Calculations on fluorite-type ErH2 with r2SCAN yield a frequency of the highest optical mode at q = 0 neglecting LO–TO splitting of 1179 cm⁻¹, a wavenumber of the softest optical phonon of 941 cm⁻¹ and a partial-Hessian vibrational wavenumber of H (other atoms frozen) of 1064 cm⁻¹.
With r²SCAN, averaged at 300 K, we obtain for Ruddlesden-Popper Ba2SnO4 an avg. m_h* of 2.22 m_0.
With linear response in PBEsol, we obtain for Ti2SiC (space group No. 194) an electron-phonon mass enhancement parameter λ of 0.30.
With PBEsol, we obtain for CaPtBi (space group No. 216) a mean atomic volume of 25.1 Å³ per atom.
Calculations on Na4Zn3Ni9O16 (space group No. 2) with r2SCAN yield a mean atomic volume of 9.4 Å³ per atom.
With r2SCAN, we obtain for PtCuBe2 (space group No. 4) a formation energy per atom of -0.41 eV atom⁻¹.
Calculations on MgWN2 (space group No. 194) (temperature: 300) with r2SCAN yield a r2SCAN-BTE phonon thermal conductivity at 300 K, maximised over all directions of 96.84 W/m·K, an isotope-pure κ_ph at T = 300 K, averaged over directions (BTE, r2SCAN) of 89.63 W/m·K, a 4-phonon to total scattering rate ratio for heat-carrying modes (phonon BTE, r2SCAN, 300 K) of 3 % and a phonon mean free path at 50% cumulative lattice thermal conductivity at 300 K (BTE, r2SCAN) of 121.8 nm.
With r²SCAN+rVV10, we obtain for Cs2NaRhF6 (space group P63mc) a formation energy per atom of -2.69 eV atom⁻¹.
Calculations on AgHg2AsBr2 (space group P21) with r2SCAN yield an effective mass of electrons of 0.16 m_0.
With r²SCAN, of the electrons alone, at long wavelengths, we obtain for KSbO2 (space group No. 15) a n of 1.882 and a double refraction of 0.257.
Calculations on Na2HgO2 (space group I4/mmm) with G0W0 with spin-orbit coupling yield a calculated band gap of 3.41 eV.
Calculations on Li2NiRu3Si2 (space group No. 166) with r2SCAN yield a mean atomic volume of 11.9 Å³ per atom.
Calculations on SrC2-II (space group No. 15) with r2SCAN yield a mean atomic volume of 19.3 Å³ per atom. As measured, it has a volume of 19.25 Å³/atom (diffraction).
Calculations on NiPtCuAl (space group P4/nmm) with r2SCAN yield an electrical resistivity of a square nanowire 8 nm wide at 300 K (r2SCAN) of 15.3 μΩ·cm.
With r²SCAN+rVV10, we obtain for SrSnS3 (space group No. 62) a mean atomic volume of 22.6 Å³ per atom.
Calculations on Sc3B4S (space group No. 166) with r2SCAN yield a net magnetic moment μ of 0.00 μB per atom.